First-principles data

MgCaSrPSb (Cc) by DFT-HSE06 -> calculated largest energy gap near the Fermi level 1.493 eV, calculated highest occupied to lowest unoccupied eigenvalue gap 1.493 eV
HgO (P3221) by SOGGA11-X -> calculated largest energy gap near the Fermi level 4.308 eV, calculated highest occupied to lowest unoccupied eigenvalue gap 4.308 eV; vs observed: HgO (Pnma): band gap = 2.19 eV (powder, photoconductivity)